formula  space group  case  functional  remark  result  experiment
In8O11N  P1  pair in the far arrangement  r²SCANh+D4  doubtful: the cells may differ in a second way, such as a distortion that only some of them made, so their differences needn't come from the stated change  calculated width of the largest electronic gap close to E_F 1.649 eV; calculated E_gap (HOMO-LUMO) 1.649 eV  -
Al4P2AsSb  Cm  -  PBE+D4  -  calculated energy band gap 0.86 eV  -
MgZn2O3  C2  (100)-oriented surface, 9.7 Å thick  DFT-PBE  -  surface energy 1.24 J/m²  -
Ge3Si2C  P3m1  neutral C-on-Si antisite (site 1 of 2), 24-atom cell, from the pure elements  rSCAN  doubtful: it includes the strain energy of another functional's geometry  E_f 1.24 eV  -
orthorhombic MgGeN2  -  -  PBE+D3  -  calculated energy band gap 2.80 eV  MgGeN2 (Pna21): band gap 4.28 eV (film, optical transmittance)
MoSi4C5  P3m1  B(Si) (site 4 of 4), 1 in every 16 substituted  SevenNet-l3i5 (machine-learned potential)  -  energy of substitution 1.02 eV  -
MnP-type IrSi  Pnma  -  PET-OMat-S (machine-learned potential)  -  volume 14.5 Å3/atom  volume 13.99 Å³/atom (diffraction)
CaZn2Sb2  P-3m1  (11-20)-oriented surface, 6.6 Å thick  DFT-PBEsol  -  EA 3.65 eV  -
H-phase Ti2AlC  -  Zn(Al), doped with 25% zinc  SCAN  -  density of states within about 0.4 eV of the Fermi energy 0.437 states/eV per atom  -
TlGaGe2Te2  R3m  two-dimensional structure, 1L  PBE+D3(BJ)  doubtful  workfunction 4.53 eV  -
HfTiVN3  Imm2  (010)-oriented surface, 4.4 Å thick  optB88-vdW  doubtful  net magnetization 0.13 μB per atom  -
SrCaMg2O8  P-1  -  DFT-PBEsol  -  bulk elastic modulus 108 GPa  -
ordered TiS0.25Se1.75  Pm  P(Se) (site 7 of 7), 1 in every 28 substituted  DFT (LDA)  -  density of states within about 0.4 eV of the Fermi energy 0.447 states/eV per atom  -
hexagonal close-packed Ir  -  (11-20)-oriented surface, 5.5 Å thick  DFT (LDA)  -  workfunction 5.32 eV  Ir (fcc (A1), Fm-3m): work function 5.4 eV
CdMn3Te4  P-3m1  -  DFT-PBE  not the ground state  volume 24.7 Å3/atom  -
Ga2NP  P3m1  S(N) (site 1 of 2), 1 in every 8 substituted  DFT-r2SCAN  -  cell length a 3.588 angstrom; c-axis length 11.66 angstrom; doped-site bond distance d_avg, averaged over the 4 nearest neighbours 2.406 angstrom; volumetric strain based on volume per atom 4.170 %  -
Ta3CN2  Amm2  (010)-oriented surface, 13.7 Å thick  DFT-PBEsol  -  density of states within about 0.2 eV of the Fermi energy 0.377 states/eV per atom  -
InGaSSe  P-6m2  neutral V(S), periodic cell with 32 atoms  PBE+D3(BJ)  -  average outward movement of the atoms coordinating the defect site -0.116 angstrom; largest atomic shift in the host crystal 0.118 angstrom  -
Na2MnCl4  Pbam  -  DFT-PBEsol  -  cell length a 6.872 angstrom; cell length b 11.72 angstrom; c-axis length 3.801 angstrom  a = 6.93, b = 11.86, c = 3.86 Å (diffraction, on the paper's own axes)
wurtzite AlAs  P63mc  -  DFT-HSE06  -  calculated width of the largest electronic gap close to E_F 2.567 eV; calculated E_gap (HOMO-LUMO) 2.567 eV  AlAs (cubic, F-43m): band gap 2.16 eV (indirect)
GaAlSe3  R3c  -  PET-OMAD-S (machine-learned potential)  -  elastic constant C44 21.32 GPa; highest phonon frequency at q = 0 for the cell used in the calculation 305.6 cm^-1  -
Hf2ZrSe3Te3  Cm  -  PBE+D3(BJ)  -  mean layer spacing 6.389 angstrom  -
ZrTa5C6  P-3m1  Sc(Ta) (site 3 of 3), doped with 20% scandium  DFT-r2SCAN  -  cell length a 3.197 angstrom; c-axis length 15.76 angstrom; doped-site bond distance d_avg, averaged over the 6 nearest neighbours 2.328 angstrom; volumetric strain based on volume per atom 1.785 %  -
SnSiO4  P-421m  -  DFT-PBE  -  calculated width of the largest electronic gap close to E_F 2.297 eV; calculated E_gap (HOMO-LUMO) 2.297 eV  -
Ga3AlP2As2  R3m  (11-20)-oriented surface, 9.8 Å thick  DFT-PBEsol  -  calculated smallest valence-to-conduction band gap at the same k-point 1.223 eV  -
BiSbSTe2  R3m  -  PET-OMAD-S+D3(BJ) (machine-learned potential)  -  elastic constant C44 34.47 GPa; Poisson's ratio (Voigt–Reuss–Hill average) 0.293  -
Cu6Br2FI3  P31m  -  GFN1-xTB (tight binding)  doubtful  direction-averaged hole mass m_h (harmonic mean) 1.179 m_e  -
Ba3HfTi2O9  Pmm2  neutral Hf(Ba) (site 2 of 2), 30-atom simulation cell, with respect to the elemental phases  DFT-r2SCAN  doubtful: it includes the strain energy of another functional's geometry  E_f 2.57 eV  -
Zr3Ta3Al2C4  P-3m1  neutral V(Ta) (6-fold site), periodic cell with 36 atoms  DFT-r2SCAN  -  density of states within about 0.4 eV of the Fermi energy 0.354 states/eV per atom  -
4H-SiC  P63mc  (10-10)-oriented surface, H-terminated 10.7 Å slab  DFT-r2SCAN  -  slab thickness between the outermost non-H nuclei 9.739 angstrom; d_min (non-H atoms only) 1.872 angstrom  -
PbZnS2  P63mc  Ga substituting for Pb, 1 in 8  SevenNet-l3i5 (machine-learned potential)  doubtful: it includes the strain energy of another functional's geometry  energy of substitution -0.31 eV  -
ScCoSi  Pnma  (010) surface, 4.0 Å film  DFT-PBEsol  -  workfunction 3.43 eV  -